Computed values

Calculations on β-PbO (space group Pbcm) (at 4 GPa) with v2-sregTM yield a mean electron mass of 0.27 m_e.
Calculations on Cd1 F6 Si1 (space group R-3, no. 148) with DFT (PBEsol) yield a lowest optical phonon at the zone centre (negative if imaginary) of 112.2 cm⁻¹.
Calculations on Fe2 Mn1 Ni4 Pd1 (space group P4/mmm, no. 123) with HSE03 yield a net moment of 1.64 μB/atom.
Calculations on Ti2Co3Al (space group P4/mmm) with DFT-LDA yield a net moment of 0.17 μB/atom.
Calculations on Au2 Ga2 Pb1 (space group P63/mmc, no. 194) with r²SCAN+rVV10 yield an energy of formation of -0.15 eV/atom.
With PET-OMat-S (machine-learned potential), we obtain for ordered LiSn0.5Ge0.5S2 (space group Cm, no. 8) (under biaxial strain of -1% in the (100) plane) a volume of 21.8 Å³/atom.
Calculations on O7 Ti2 V2 (space group Fd-3m, no. 227) with DFT (PBEsol) (remark: doubtful: two programs disagree under PBEsol) yield a largest spin moment on one atom of 1.524 μB.
With DFT (PBEsol), we obtain for Cl1 F5 K3 Rh1 (space group Cm, no. 8) a volume of 21.5 Å³/atom.
Calculations on C1 F1 I3 (space group Pnma, no. 62) with r²SCAN+rVV10 yield a volume of 31.1 Å³/atom.
Calculations on Fe1 Hf2 N1 (space group R-3m, no. 166) with MACE-MPA-0 (machine-learned potential) yield an energy of formation of -0.84 eV/atom.
With HSE06 hybrid DFT, we obtain for Ba1 S6 Ta2 (space group C2/m, no. 12) (under biaxial strain of +2% in the (100) plane) a calculated smallest direct gap of 2.146 eV, a hole mass (harmonic mean over directions) of 0.618 m_e, an energy relative to the unstrained cell of 4.915 meV/atom and a mean in-plane stress, positive in tension of 1.477 GPa.
With DFT (PBEsol), we obtain for Co1 Si2 Ta1 Zr1 (space group I-4m2, no. 119) a density of states within about 0.2 eV of the Fermi level of 0.716 states/eV per atom, a spin polarisation near the Fermi level of -1.39 % and a largest spin moment on one atom of 1.030 μB.
Calculations on ordered GaP0.5As0.5 (space group Cm, no. 8) (under biaxial strain of +1% in the (010) plane) with PET-OMat-S (machine-learned potential) yield an energy relative to the unstrained cell of 1.986 meV/atom and a mean in-plane stress, positive in tension of 1.431 GPa.
With r2SCAN meta-GGA, we obtain for Al6 Mg1 Sc1 (space group P4/mmm, no. 123) an energy of formation of -0.22 eV/atom.
Calculations on PbBiSbB2O7 (space group R3) with MACE-MPA-0 (machine-learned potential) (remark: without LO-TO splitting) yield a top optical phonon of 896 cm-1.
Calculations on Co4 Nb5 W1 (space group P4/mmm, no. 123) with HSE06 hybrid DFT yield a density of states within about 0.2 eV of the Fermi level of 0.673 states/eV per atom.
With DFT-LDA, we obtain for Co6 Ti1 W1 (space group Fm-3m, no. 225) a volume of 10.8 Å³/atom.
Calculations on Ni2 Sb2 Zr1 (space group I4/mmm, no. 139) with PET-OMat-S (machine-learned potential) yield an energy of formation of -0.22 eV/atom.
With SevenNet-0 (machine-learned potential), we obtain for Ba1 Ca2 O8 Si2 Zn1 (space group P-3m1, no. 164) a lowest optical phonon at the zone centre (negative if imaginary) of -176.6 cm⁻¹.
Calculations on cubic CaSiO3 perovskite with DFT (PBEsol) yield a hole mass (harmonic mean over directions) of 0.867 m_e.
With DFT-LDA, we obtain for CdI2-type NiO2 a calculated band gap of 0.87 eV.
With r2SCAN meta-GGA, we obtain for Ni5 Pu1 (space group P6/mmm, no. 191) (under biaxial strain of +0.5% in the (0001) plane) (remark: doubtful) an energy relative to the unstrained cell of 0.539 meV/atom and a mean in-plane stress, positive in tension of 1.478 GPa.
Calculations on C1 Cs1 O5 Pu1 (space group P63/mmc, no. 194) with HSE06 hybrid DFT yield a net moment of 0.38 μB/atom.
Calculations on hexagonal TaB2 with DFT (PBEsol) yield a volume of 9.1 Å³/atom. As measured, TaB2 (P6/mmm) has a volume of 8.93 Å³/atom (diffraction).
Calculations on Cl6 Mg1 Sn1 (space group R-3, no. 148) with HSE06 hybrid DFT yield a density of 3.061 g/cm³, a mean distance to the nearest neighbour of 2.461 Å, a lattice constant a of 6.275 Å, a lattice constant c of 16.98 Å and a mean distance from the Cl site to its 2 nearest neighbours of 2.490 Å.
With HSE06 hybrid DFT, we obtain for Zn2TiO4 (space group P4322) a volume of 10.9 Å³/atom. Measurements on it find a volume of 10.81 Å³/atom (diffraction).
With DFT (PBEsol), we obtain for Ag1 In2 Mn1 Te4 (space group I-42m, no. 121) (under biaxial strain of -1.5% in the (001) plane) a volume of 32.7 Å³/atom.
With DFT (PBEsol), we obtain for ordered CuCdP0.5Sb0.5 (space group R3m, no. 160) (remark: doubtful) a lattice constant c of 24.60 Å.
With HSE06 hybrid DFT, we obtain for ordered In0.6Ga0.4Bi (space group P4/mmm, no. 123) (remark: doubtful) a density of states within about 0.2 eV of the Fermi level of 0.430 states/eV per atom.
Calculations on Fe3Ni (space group Cmmm) with r²SCAN+rVV10 (remark: doubtful: it includes the strain energy of another functional's geometry) yield an energy relative to the R-3m structure of 14.33 meV/atom.
With PET-OMAD-S (machine-learned potential), we obtain for spinel ZnGa2O4 (ε_[001] = +1.6%, uniaxial) an energy relative to the unstrained cell of 1.173 meV/atom and a uniaxial stress, positive in tension of 2.192 GPa.
With DFT (PBEsol), we obtain for Cu1 La1 O2 (space group P63/mmc, no. 194) a volume of 17.7 Å³/atom. In experiments on Cu1 La1 O2 (R-3m), the volume is 18.10 Å³/atom (diffraction).